{"formula": "niobium monoarsenide", "sg": "I4₁md", "case": "shear strain of +3.6% between the [100] and [001] directions", "measured": "unstrained NbAs (body-centred tetragonal, non-centrosymmetric (C4v), I41md): highest zone-centre phonon = 275 cm⁻¹ (single crystal, 300 K, Raman spectroscopy)", "xc": "DFT-LDA", "remark": "without LO-TO splitting", "top optical phonon [cm⁻¹]": 283}
{"formula": "K₂PbSSe", "sg": "P2₁/m", "xc": "GW (G₀W₀@HSE06)", "calculated band gap [eV]": 2.4}
{"formula": "Ta-Cu compound Ta₈Cu", "sg": "I4/mmm", "xc": "HSE03", "volume [Å³ per atom]": 18}
{"formula": "indium aluminum phosphide InAlP₂", "sg": "P4̄m2", "xc": "PET-OMat-S+D3(BJ) (machine-learned potential)", "mean lattice thermal conductivity at 300 K [W/(m K)]": 35.13, "lattice thermal conductivity across the c axis at 300 K [W/(m K)]": 39.49, "lattice thermal conductivity along the c axis at 300 K [W/(m K)]": 26.40, "mean lattice thermal conductivity at 300 K with a single isotope of each element [W/(m K)]": 35.22}
{"formula": "scandium hafnium oxide Sc₂Hf₂O₇", "sg": "Fd3̄m", "xc": "HSE06 hybrid DFT", "remark": "doubtful: it includes the strain energy of another functional's geometry", "energy of formation [eV per atom]": -3.5}
{"formula": "GaSiO₃", "sg": "P3̄1m", "xc": "AFQMC", "cohesive energy [eV/atom]": 5.690}
{"formula": "BaAg2AuZn", "sg": "I4mm", "xc": "HSE06 hybrid DFT", "density of states within about 0.2 eV of the Fermi level [states/eV per atom]": 0.383}
{"formula": "Mo-W compound MoW₅", "sg": "C2/m", "xc": "PET-OMat-S (machine-learned potential)", "lowest optical phonon at the zone centre (negative if imaginary) [cm⁻¹]": 123.2}
{"formula": "magnesium cadmium zinc selenide MgCd₂Zn₂Se₅", "sg": "I4̄m2", "case": "constrained to the MgHg₂Zn₂Se₅ lattice", "xc": "r2SCAN meta-GGA", "lowest optical phonon at the zone centre (negative if imaginary) [cm⁻¹]": 36.59}
{"formula": "KCdPO4", "sg": "I-4", "xc": "TASK", "remark": "doubtful", "hole mass (harmonic mean over directions) [m_e]": 6.710}
{"formula": "calcium zinc telluride Ca₂ZnTe₃", "sg": "P6₃22", "xc": "AM05", "volume [Å³ per atom]": 29}
{"formula": "NiBi2", "sg": "C2/m", "case": "at 1 GPa", "xc": "r2SCAN meta-GGA", "lattice constant a [Å]": 12.89, "lattice constant b [Å]": 4.043, "lattice constant c [Å]": 5.522, "density [g/cm³]": 11.18, "mean distance to the nearest neighbour [Å]": 2.678, "shortest distance from Bi to its first shell of neighbours [Å]": 2.713}
{"formula": "BaAgSn", "sg": "P63/mmc", "xc": "HSE06 hybrid DFT", "elastic constant C33 [GPa]": 44.66, "elastic constant C44 [GPa]": 17.52, "Poisson's ratio (Hill average)": 0.357, "longitudinal speed of sound in a polycrystal [km/s]": 2.932, "transverse speed of sound in a polycrystal [km/s]": 1.381, "elastic Debye temperature [K]": 143.6}
{"formula": "LaCl2Br", "sg": "R-3m", "xc": "r²SCAN+D3(BJ)", "volume [Å³ per atom]": 28}
{"formula": "AsP3O4F4", "sg": "P1", "xc": "rVV10", "density [g/cm³]": 2.660, "mean distance to the nearest neighbour [Å]": 1.666, "lattice constant a [Å]": 5.306, "lattice constant b [Å]": 6.335, "lattice constant c [Å]": 6.650, "mean distance from As to its 3 nearest neighbours [Å]": 1.828}
{"formula": "InVO2", "sg": "R-3m", "case": "+3% shear strain between [0001] and [1-100]", "xc": "HSE03", "net moment [μB per atom]": 0.5}
{"formula": "yttrium lutetium chromium oxide Y₂LuCrO", "sg": "P4/mmm", "case": "pressure: 15 GPa", "xc": "r²SCAN+rVV10", "net moment [μB per atom]": 0.7}
{"formula": "cobalt tin germanide Co₂SnGe₂", "sg": "P3̄m1", "xc": "DFT (PBEsol)", "lowest optical phonon at the zone centre (negative if imaginary) [cm⁻¹]": 52.94}
{"formula": "Ba-Pt compound BaPt₅", "sg": "P6/mmm", "xc": "DFT-LDA", "remark": "doubtful", "density of states within about 0.2 eV of the Fermi level [states/eV per atom]": 0.703}
{"formula": "Ba-Ca-Mg compound BaCa₂Mg", "sg": "P4/mmm", "xc": "HSE06 hybrid DFT", "bulk modulus [GPa]": 15}
{"formula": "Sc-Rh-Pt compound ScRhPt₂", "sg": "P4/mmm", "xc": "PBEsol+DMFT", "largest lasting moment of a d shell in the paramagnet [μB]": 0.119, "largest instantaneous moment of a d shell [μB]": 1.217, "mass enhancement of the quasiparticles": 1.077}
{"formula": "RbGaH4", "sg": "F-43m", "case": "+1% biaxial strain in the (111) plane", "xc": "r2SCAN meta-GGA", "calculated band gap [eV]": 5.2}
{"formula": "TiRh2In", "sg": "Fm-3m", "xc": "MACE-MPA-0 (machine-learned potential)", "remark": "without LO-TO splitting", "top optical phonon [cm⁻¹]": 192}
{"formula": "niobium chromium carbide NbCr₃C₄", "sg": "Pm3̄m", "xc": "HISS", "volume [Å³ per atom]": 10}
{"formula": "lanthanum copper silicide LaCuSi₃", "sg": "Fmm2", "xc": "r²SCAN+SOC", "calculated band gap [eV]": 0.0}
{"formula": "Mg₂Zn₃Se₃TeS", "sg": "Cm", "xc": "MACE-MPA-0+D3(BJ) (machine-learned potential)", "bulk modulus [GPa]": 55}
{"formula": "Ta-Nb-V-Al compound TaNbV₂Al₂", "sg": "Imm2", "xc": "DFT (PBEsol)", "volume [Å³ per atom]": 15}
{"formula": "MgZnCuInS4", "sg": "I-4", "xc": "r2SCAN meta-GGA", "calculated band gap [eV]": 1.4}
{"formula": "wurtzite magnesium telluride", "measured": "volume = 33.00 Å³/atom (diffraction)", "xc": "r2SCAN meta-GGA", "volume [Å³ per atom]": 34}
{"formula": "tin molybdenum telluride SnMoTe₄", "sg": "Cm", "xc": "rVV10", "bulk modulus [GPa]": 36}
{"formula": "LaY₂F₃At₆", "sg": "Cm", "xc": "rVV10", "lowest optical phonon at the zone centre (negative if imaginary) [cm⁻¹]": 47.99}
{"formula": "BGaAlP₃", "sg": "P3m1", "xc": "r2SCAN meta-GGA", "energy of formation [eV per atom]": -0.3}